* hexagonal MgGeSe$_2$ (space group P6$_3$mc, no. 186): MVS computed E$_g$ (direct) 2.413 eV
* Zn5In2S8 (space group I-4m2): PBEsol computed E$_g$ (direct) 1.501 eV [lab value: Zn5In2S8 (P3m1): band gap = 2.88 eV (powder, diffuse reflectance)]
* monoclinic Rb$_2$CsKAg$_4$Se$_4$ (space group C2/m, no. 12), lattice parameters set to Rb$_2$CsKAg$_4$Te$_4$ values: DSH computed E$_g$ (direct) 1.476 eV
* SrPtO3 (space group Imma), +2% biaxial strain in the (100) plane: r2SCAN computed E$_g$ (direct) 0.458 eV
* monoclinic SrAl$_4$S$_7$ (space group C2/c, no. 15), ε_[010] = -2%, uniaxial: DD-RSH-CAM computed E$_g$ (direct) 4.777 eV
* trigonal Mg$_2$CdP$_2$ (space group P3m1, no. 156): GLLB-SC computed E$_g$ (direct) 2.003 eV
* tetragonal SrCl$_2$ (space group P4$_2$/mnm, no. 136), lattice parameters set to CaCl$_2$ values: B3PW91 computed E$_g$ (direct) 7.523 eV [lab value: unstrained SrCl2 (Fm-3m): band gap = 7.5 eV]
* tetragonal Rb$_2$Sr$_2$AsSb (space group P4mm, no. 99), lattice parameters set to Rb$_2$Ca$_2$AsSb values: M06 computed E$_g$ (direct) 2.489 eV
* InGa2AlO6 (space group R-3), +1.5% biaxial strain in the (0001) plane, other dimensions held: r2SCAN computed E$_g$ (direct) 3.196 eV
* HfTi2SiO8 (space group Cmm2), at 6 GPa: HSE06 computed E$_g$ (direct) 3.438 eV
* GaAl4Sb3As2 (space group R3m): LAK computed E$_g$ (direct) 0.475 eV
* orthorhombic MgZn$_3$O$_4$ (space group Cmcm, no. 63): HSE06 computed E$_g$ (direct) 3.189 eV [lab value: Mg0.25Zn0.75O (alloy, wurtzite, P63mc): band gap = 3.8 eV (film, 300 K, optical absorption)]
* AlGeS (space group R-3m): r²SCAN0 computed E$_g$ (direct) 2.040 eV
* rhombohedral BaCaS$_2$ (space group R$\bar{3}$m, no. 166): LDA computed E$_g$ (direct) 2.366 eV
* Li2TlPBr6 (space group R-3): HSE06 computed E$_g$ (direct) 2.853 eV
* chalcopyrite AgAlS$_2$, under 1 GPa pressure: WC computed E$_g$ (direct) 1.875 eV [lab value: AgAlS2 (I-42d) at ambient pressure: band gap = 3.13 eV (single crystal, room-temperature gap)]
* weberite-type La$_3$TaO$_7$ (space group Cmcm, no. 63), ε_[100] = -1%, uniaxial: evGW0@r²SCAN computed E$_g$ (direct) 5.730 eV [lab value: unstrained La3TaO7 (orthorhombic weberite, Cmcm): band gap = 4.6 eV]
* rhombohedral SrZnC$_2$O$_6$ (space group R$\bar{3}$, no. 148): DD-RSH-CAM computed E$_g$ (direct) 9.422 eV
* rhombohedral BaSr$_2$I$_6$ (space group R$\bar{3}$m, no. 166): r²SCAN+rVV10 computed E$_g$ (direct) 4.270 eV
* rhombohedral YNaSTe (space group R3m, no. 160): HSE06 computed E$_g$ (direct) 2.918 eV
* trigonal Ga$_4$In$_2$PSb$_5$ (space group P3m1, no. 156), -1.2% isotropic strain within the (11$\bar{2}$0) plane: HSE06 computed E$_g$ (direct) 0.228 eV
* rocksaline MgMoN$_2$: DD-r²SCANH computed E$_g$ (direct) 2.252 eV
* rhombohedral LaAuO$_2$ (space group R$\bar{3}$m, no. 166), under 8 GPa pressure: mBJ computed E$_g$ (direct) 3.494 eV
* orthorhombic BaPb$_3$S$_4$ (space group Cmmm, no. 65), ε_[010] = -1.6%, uniaxial: DSH computed E$_g$ (direct) 1.358 eV
* tetragonal Cs$_2$CdZrO$_4$ (space group I$\bar{4}$, no. 82): optB86b-vdW computed E$_g$ (direct) 3.177 eV
* monoclinic LuH$_2$Se$_2$Cl (space group P2$_1$/m, no. 11): r2SCAN computed E$_g$ (direct) 2.119 eV
* trigonal K$_2$SnF$_6$ (space group P$\bar{3}$1m, no. 162): HSE06 computed E$_g$ (direct) 7.935 eV
* tetragonal Sr$_2$SSe (space group P4/mmm, no. 123), -0.75% isotropic strain within the (110) plane: PBEsol computed E$_g$ (direct) 2.104 eV
* rhombohedral MgCN$_2$ (space group R$\bar{3}$m, no. 166), ε_[0001] = -1%, uniaxial: DD-r²SCANH computed E$_g$ (direct) 7.186 eV
* double perovskite Ba$_2$ScNbO$_6$, under 8 GPa pressure: PBEsol computed E$_g$ (direct) 2.826 eV
* Ca6SSe3Te2 (space group C2/m): PBE0+SOC computed E$_g$ (direct) 3.210 eV
* HgAl2Se2Te2 (space group C2): GW (G0W0@HSE06) computed E$_g$ (direct) 2.377 eV